Simulation summary

Within r2SCAN meta-GGA, CaSnN2 [I41/amd] is found to have a volume of 13.3 Å3/atom.

V2Sb [Pmmn] was studied in r2SCAN meta-GGA, where its mass per unit volume equals 7.03 g cm⁻³, its cohesive energy Ec equals 4.19 eV/atom and its DOS at the Fermi level equals 0.283 per eV per atom.

Within r2SCAN+rVV10, bismuth [I4_1/acd] is found to have a volume of 31.6 Å3/atom. In the lab, Bi (R-3m) shows a volume of 35.39 Å³/atom (diffraction).

VPt3 [Pm-3m] was studied in r2SCAN+rVV10, where its maximum local magnetic moment equals 1.67 μB, its saturation magnetization equals 0.27 T, its Fermi-level spin polarization magnitude equals 64 % and its E(lowest non-FM order) − E(FM) equals 42.1 meV per magnetic atom. As measured, VPt3 (Pm-3m) has a saturation moment per atom of 0.025 μB (4.2 K, high-field magnetization to 150 kOe). As measured, VPt3 (phase not stated) has an ordered moment of 1 μB (for V, 1.7 K, atomically ordered).

CuTaS3 [Pnma] was studied in HSE06 hybrid DFT, where its theoretical smallest direct gap equals 1.05 eV. Measurements on it find an optical gap of 1.0 eV (roughly, at an unstated temperature, by diffuse reflectance, on a powder).

Within r2SCAN meta-GGA, full-Heusler Co2ZrGa [Fm-3m] is found to have a formation energy per atom of -0.43 eV/atom.

Ag2BaGeS4 [I-42m] was studied in r2SCAN+rVV10, where its theoretical smallest direct gap equals 1.39 eV.

L21 Fe2VSi was studied in r2SCAN meta-GGA, where its energy above the convex hull of competing phases equals -32 meV atom⁻¹, its cohesive energy Ec equals 5.03 eV/atom and its DOS at the Fermi level equals 0.36 per eV per atom.

NaCrS2 [P63mc] was studied in DFT (PBE), where its theoretical energy band gap equals 1.27 eV.

NaReN2 [P6_3/mmc] was studied in r2SCAN meta-GGA, where its magnetic moment equals 0.00 μB/atom.

Within r2SCAN+U, Fe3Al2Si3O12 [Cc] (remark: the magnetic order is undecided) is found to have a magnetic moment of 0.00 μB/atom.

Mg3In [P6_3/mmc] was studied in r2SCAN meta-GGA, where its volume equals 22.2 Å3/atom.

Cs2CuP [Cmcm] was studied in HSE06 hybrid DFT, where its formation energy per atom equals -0.33 eV/atom.

Pb2Sb2Te5 [P-3m1] was studied in r2SCAN meta-GGA, where its magnetic moment equals 0.00 μB/atom.

FeBrCl2 [Pnnm] was studied in r2SCAN+U+rVV10, where its formation energy per atom equals -0.87 eV/atom.

BeB2O4 [R-3] was studied in HSE06 hybrid DFT, where its volume equals 7.0 Å3/atom.